First-principles data

We ran PBE+D3(BJ) on orthorhombic BiI2S2Sb (Pmn21, No. 31) (uniaxial strain ∥ [100]: +1.5%) and found that its V/N is 29.5 Å³ per atom.
When Mn3Fe4Co (C2/m) (-2% uniaxial strain along [100]) is calculated with GGA-PBEsol, the total magnetic moment per atom is 1.69 Bohr magnetons per atom.
We ran GFN1-xTB (tight binding) on monoclinic N5NbTi4 (C2/m, No. 12) (uniaxial strain ∥ [100]: +2%) and found that its E_strain is 3.116 meV/atom and its stress along the uniaxial loading direction (positive for tension) is 5.711 GPa.
When cubic Hg2SrTl (Fm-3m, No. 225) (using the NaSrHg2 cell parameters) is calculated with r²SCAN, the electronic density of states near the Fermi level (within about 0.2 eV) is 0.535 states/eV per atom and the average Fermi velocity is 8.613 10⁵ m/s.
When La2GaAlO6 (P4/mmm) (at 5 GPa) is calculated with GGA-PBEsol (remark: doubtful: the k-points may have missed a band edge, or a crossing of bands), the m_h* (harmonic average over directions) is 1.257 m_0.
When monoclinic FeP2S6V (C2, No. 5) (at 2 GPa) is calculated with rVV10, the cell length a is 5.785 angstrom, the unit-cell parameter b is 10.39 angstrom, the c is 6.449 angstrom, the ρ_calc is 3.234 g/cm³, the avg. NN distance r_NN is 2.132 angstrom and the minimum distance from Fe to its nearest neighbors is 2.396 angstrom.
When rhombohedral FeMn3Si4 (R3, No. 146) is calculated with GGA-PBEsol, the electronic density of states near the Fermi level (within about 0.2 eV) is 0.761 states/eV per atom, the spin polarization near the Fermi level is -42.69 % and the maximum spin magnetic moment on a single atom is 0.808 μ_B.
When wurtzite boron phosphide is calculated with GW (G₀W₀@PBE), the theoretical smallest direct gap is 3.620 eV. Experimentally, BP (F-43m) has a smallest direct gap of 4.25 eV (film, photo- and electroreflectance).
When Ni3Fe (R-3m) (+2% biaxial strain in the (0001) plane, other dimensions held) is calculated with GGA-PBE, the electronic density of states near the Fermi level (within about 0.2 eV) is 1.224 states/eV per atom, the average Fermi velocity is 2.671 10⁵ m/s, the spin polarization near the Fermi level is -70.48 % and the maximum spin magnetic moment on a single atom is 2.555 μ_B. Experiment gives unstrained Ni3Fe (phase not stated) an ordered moment of 2.97 μB (for Fe, ordered alloy, order about 0.9 assumed, neutron diffraction).
When monoclinic MnRhSb6 (C2/m, No. 12) is calculated with r²SCAN, the total magnetic moment per atom is 0.25 Bohr magnetons per atom.
We ran GGA-PBEsol on trigonal C5Pb3 (P3m1, No. 156) and found that its electronic density of states near the Fermi level (within about 0.2 eV) is 0.304 states/eV per atom.
When tetragonal S5TaV (I4mm, No. 107) is calculated with SevenNet-l3i5 (machine-learned potential) (remark: without LO-TO splitting), the highest-frequency Γ mode without LO–TO splitting is 486 cm-1.
We ran PET-OMAD-S (machine-learned potential) on B2 AlIr (Pm-3m, No. 221) (remark: without LO-TO splitting) and found that its highest-frequency Γ mode without LO–TO splitting is 286 cm-1.
When hexagonal thallium bismuth sulfide (P-6m2, No. 187) is calculated with PET-OMAD-S (machine-learned potential), the formation enthalpy is -0.12 eV atom⁻¹.
When orthorhombic ordered Hf0.75Zr0.25O2 (Pmm2, No. 25) is calculated with HSE06@PBE, the theoretical smallest direct gap is 6.497 eV.
When GeSi11 (Pmm2) (+2% uniaxial strain along [010]) is calculated with MACE-MPA-0 (machine-learned potential), the E_strain is 3.146 meV/atom and the stress along the uniaxial loading direction (positive for tension) is 2.442 GPa.